First-principles data

Q: What does r²SCAN give for defect chalcopyrite ZnIn₂Te₄?
A: The ordinary refractive index is 2.966 and the refractive index for polarisation parallel to the c-axis is 2.934.

Task: estimate the r2SCAN and r2SCAN+rVV10 result for Sr₂ZnSbAs (Cmc2₁, no. 36).
Answer: refractive index n_a (E ∥ a) 3.197, refractive index for polarisation parallel to the b-axis 2.882 and refractive index for polarisation parallel to the c-axis 2.945

Q: What does r2SCAN and r2SCAN+rVV10 give for ordered MgTe₀.₇₅S₀.₂₅ (Pmn2₁, no. 31)?
A: The refractive index n_a (E ∥ a) is 2.173, the refractive index for polarisation parallel to the b-axis is 2.178 and the refractive index for polarisation parallel to the c-axis is 2.203.

Q: What does r²SCAN give for Ca10O(PO4)6 (P-6)?
A: The ordinary refractive index is 1.672 and the refractive index for polarisation parallel to the c-axis is 1.677.
When Ca10O(PO4)6 (voelckerite (apatite group)) is measured, the refractive index is 1.633 (at 589 nm).

Task: estimate the r²SCAN result for YScSi₄CN₆ (P6₃mc, no. 186).
Answer: ordinary refractive index 2.395 and refractive index for polarisation parallel to the c-axis 2.324

Q: What does r2SCAN and r2SCAN+rVV10 give for K₃WO(SH)S₃ (Pmn2₁, no. 31)?
A: The refractive index n_a (E ∥ a) is 1.872, the refractive index for polarisation parallel to the b-axis is 1.868 and the refractive index for polarisation parallel to the c-axis is 1.764.

Task: estimate the r²SCAN result for Cu₃PS₄ (I-42m, no. 121).
Answer: ordinary refractive index 3.002 and refractive index for polarisation parallel to the c-axis 3.044

Q: What does r²SCAN give for Ag₂PbGeS₄ (Ama2, no. 40)?
A: The refractive index n_a (E ∥ a) is 2.831, the refractive index for polarisation parallel to the b-axis is 2.751 and the refractive index for polarisation parallel to the c-axis is 2.750.

Q: What does r²SCAN give for YHSe (P-6m2)?
A: The ordinary refractive index is 2.796 and the refractive index for polarisation parallel to the c-axis is 2.800.

Task: estimate the r²SCAN result for Y₃AlS₆ (Cmc2₁, no. 36).
Answer: refractive index n_a (E ∥ a) 2.403, refractive index for polarisation parallel to the b-axis 2.356 and refractive index for polarisation parallel to the c-axis 2.393

Task: estimate the r2SCAN and r2SCAN+rVV10 result for orthorhombic Ga2Se3 (Imm2).
Answer: refractive index n_a (E ∥ a) 2.648, refractive index for polarisation parallel to the b-axis 2.653 and refractive index for polarisation parallel to the c-axis 2.618
Measurements on Ga2Se3 (F-43m) find a refractive index of 2.7 (Wemple-DiDomenico fit to the index from reflectance below the gap).

Q: What does r2SCAN and r2SCAN+rVV10 give for BaAg₂SiSe₂S₂ (C2, no. 5)?
A: The refractive index for polarisation parallel to the b-axis is 2.383, the n for E ∥ (θ = 53° from z, φ = 0° from x) is 2.495 and the n for E ∥ (θ = 37° from z, φ = 180° from x) is 2.568.